Calculated properties

Ca2IrTaO6 in P2_1/c | DFT (r2SCAN) | formation energy from the elements: -2.68 eV per atom
TaFeCo in Imma, (011)-oriented surface | DFT (r2SCAN) | surface energy σ: 2.81 J m-2
Pb9Nb8S16F18 in P-3 | DFT (r2SCAN) (remark: the magnetic order is undecided) | highest magnetic moment on any atom: 0.45 Bohr magnetons | μ_0M_s: 0.08 T | unsigned degree of spin polarisation at EF: 78 %
BaLaSbS2 in P4/nmm | r2SCAN+rVV10 | cell volume per atom: 28.4 A^3/atom
CaVO2 in I4_1/amd | r2SCAN+U | highest magnetic moment on any atom: 2.21 Bohr magnetons | μ_0M_s: 0.00 T | energy gain of the FM state over the most stable alternative spin configuration: -109 meV per magnetic atom
CeMgV2O8 in C2/m, ion: H, by: interstitial, directions: 1 | a learned potential (on structures that it relaxed and DFT didn't) | hydrogen interstitial migration energy along the most favorable pathway (machine-learning potential): 0.22 eV
MnRh2Ir2Ga3 in F-43m | DFT (r2SCAN) | modulus of rigidity: 97 GPa | modulus of elasticity: 254 GPa
CoGa4 in R-3m | DFT (r2SCAN) | magnetic moment: 0.00 Bohr magnetons per atom
Ce2HfO5 in Pnma | DFT (r2SCAN) | cell volume per atom: 15.9 A^3/atom
TiO(SeO4) in P4/n, (111) surface | r2SCAN+U+rVV10 | surface energy σ: 0.72 J m-2
Tl2CuVSe4 in C2, (201)-oriented surface | r2SCAN+rVV10 | surface energy σ: 0.33 J m-2
Y11W12SbO48 in Cm | r2SCAN+U | cell volume per atom: 13.1 A^3/atom
α-SnS in Pnma | an optimally tuned hybrid (PBE-based, with a spin-orbit correction) | excess of the minimum direct energy gap over Eg as predicted by the optimally tuned hybrid: 0.26 eV
BaS2 in C2/c | r2SCAN+rVV10 | cell volume per atom: 29.2 A^3/atom [expt.: volume = 29.04 Å³/atom (diffraction)]
MnSc2O4 in Fd-3m | r2SCAN+U+rVV10 | theoretical direct gap Eg^dir: 3.45 eV
TaW3Si8 in P4/mmm | DFT (r2SCAN) | ρ_calc: 9.69 g/cm^3 | decomposition energy ΔEd (compound minus competing phases): 25 meV/atom | cohesive energy of the solid: 6.09 eV per atom | density of states at the Fermi energy: 0.24 per eV per atom
Na4GaVN4 in P2_12_12 | DFT (r2SCAN) | cell volume per atom: 13.5 A^3/atom
BeB2N2 in R-3m | DFT (r2SCAN) | magnetic moment: 0.00 Bohr magnetons per atom
Rb2Os2O9 in P-1, neutral O vacancy (V_O), O-rich | DFT (r2SCAN) | formation energy: 0.55 eV
Na2CdSnTe4 in I-4 | r2SCAN+rVV10 | ρ_calc: 4.41 g/cm^3 | decomposition energy ΔEd (compound minus competing phases): 38 meV/atom | cohesive energy of the solid: 2.74 eV per atom
ordered Ni2Sn0.125Si0.875O4 in P-43m | r2SCAN+U | highest magnetic moment on any atom: 1.71 Bohr magnetons | μ_0M_s: 0.00 T | energy gain of the FM state over the most stable alternative spin configuration: -3 meV per magnetic atom
Ba6LaO7 in I4/mmm | SCAN | ρ_calc: 6.20 g/cm^3 | density of states at the Fermi energy: 0.17 per eV per atom
Hf3O3N2 in Cmc21 | DFT (r2SCAN) | cell volume per atom: 13.9 A^3/atom
SrPdF6 in R-3 | DFT (r2SCAN) | cell volume per atom: 15.2 A^3/atom